Simulation summary

rock-salt PbS, +1% uniaxial deformation along [110] / MACE-MPA-0 (machine-learned potential) (remark: without LO-TO splitting) / highest-frequency Γ mode without LO–TO splitting: 28 1/cm; vs experimental value: unstrained PbS (Fm-3m): highest zone-centre phonon = 65.04 cm⁻¹ (300 K, zone-centre TO phonon)